Calculated properties

Task: estimate the LDA result for fcc copper (+2% uniaxial strain along [110]).
Answer: DOS near EF (about ±0.2 eV) 0.277 states/eV per atom, avg. Fermi velocity vF 11.53 10⁵ m/s, Drude ħω_p (rms average over x, y and z) 9.454 eV, direction-averaged ρλ 6.373 10⁻¹⁶ Ω m², E(ε) − E(0) 2.296 meV atom⁻¹ and applied uniaxial stress (σ > 0 for tension) 3.358 GPa
As measured, unstrained Cu (Fm-3m) has a plasma energy of 8.9 eV.

Q: What does SCAN+rVV10 give for titanium monofluoride (TiF) in R-3m (at 6 GPa)?
A: The DOS near EF (about ±0.2 eV) is 0.303 states/eV per atom and the avg. Fermi velocity vF is 1.709 10⁵ m/s.

Task: estimate the LAK result for In1 N1 Sn2 in R3m.
Answer: DOS near EF (about ±0.2 eV) 0.343 states/eV per atom and avg. Fermi velocity vF 8.950 10⁵ m/s

Q: What does r²SCAN give for Cu3 Pt1 in Pm-3m (+2% uniaxial strain along [110])?
A: The DOS near EF (about ±0.2 eV) is 0.439 states/eV per atom, the avg. Fermi velocity vF is 6.043 10⁵ m/s, the E(ε) − E(0) is 2.491 meV atom⁻¹ and the applied uniaxial stress (σ > 0 for tension) is 3.077 GPa.

Q: What does r²SCAN+rVV10 give for Ag1 Au1 Cu1 In1 in I-4m2 (on the lattice of PdAuAgIn)?
A: The DOS near EF (about ±0.2 eV) is 0.273 states/eV per atom and the avg. Fermi velocity vF is 13.33 10⁵ m/s.

Task: estimate the rev-vdW-DF2 result for Ge2 Ir2 Sr1 in I4/mmm.
Answer: DOS near EF (about ±0.2 eV) 0.276 states/eV per atom

Task: estimate the MS1 result for ScCo2Sn in Fm-3m (+1.5% biaxial strain in the (001) plane).
Answer: DOS near EF (about ±0.2 eV) 0.840 states/eV per atom, avg. Fermi velocity vF 2.857 10⁵ m/s, spin polarisation of the electronic states near the Fermi level -43.46 %, maximum local spin moment 1.125 Bohr magnetons, E(ε) − E(0) 4.302 meV atom⁻¹ and ⟨σ∥⟩ (tension positive) 2.997 GPa
When unstrained ScCo2Sn (Fm-3m) is measured, the ordered moment is 0.55 μB (for Co, magnetization at 5 K).

Task: estimate the rev-vdW-DF2 result for In1 Sc1 Zr1 in P63/mmc.
Answer: DOS near EF (about ±0.2 eV) 1.444 states/eV per atom